* GeHfO8Si2 (Pm), +3% isotropic strain within the (010) plane: optB86b-vdW mean electron mass 0.56 m_e
* Bi2Se (P-3m1), under uniaxial strain of +2.4% in the [11-20] direction: PBE+D3(BJ) volume 30.5 Å³/atom
* Pb2Se3Zn (I4/mmm): MACE-MPA-0 (machine-learned potential) elastic constant C11 52.14 GPa, elastic constant C12 24.46 GPa, elastic constant C13 0.96 GPa, elastic constant C33 23.02 GPa, elastic constant C44 -0.65 GPa
* molybdenum mononitride (P63/mmc), +0.8% isotropic strain within the (10-10) plane: PET-OMat-S (machine-learned potential) volume 10.2 Å³/atom; vs observed: unstrained MoN (P63mc): volume 10.01 Å³/atom (diffraction)
* Nb3Co3SnGeSi2 (Pm): PET-OMat-S (machine-learned potential) energy of formation -0.30 eV/atom
* zincblende gallium(III) antimonide: PET-OMAD-S+D3(BJ) (machine-learned potential) (remark: without LO-TO splitting) top optical phonon 225 cm-1; vs observed: highest zone-centre phonon 225.6 cm⁻¹ (zinc blende, Raman scattering)
* AgNaSc2Te4 (P4/mmm): r²SCAN density of states within about 0.2 eV of the Fermi level 0.234 states/eV per atom
* B2AlP2As (P3m1), +1.2% uniaxial strain along [0001]: PET-MAD-S 1.6 (machine-learned potential) (remark: without LO-TO splitting) top optical phonon 732 cm-1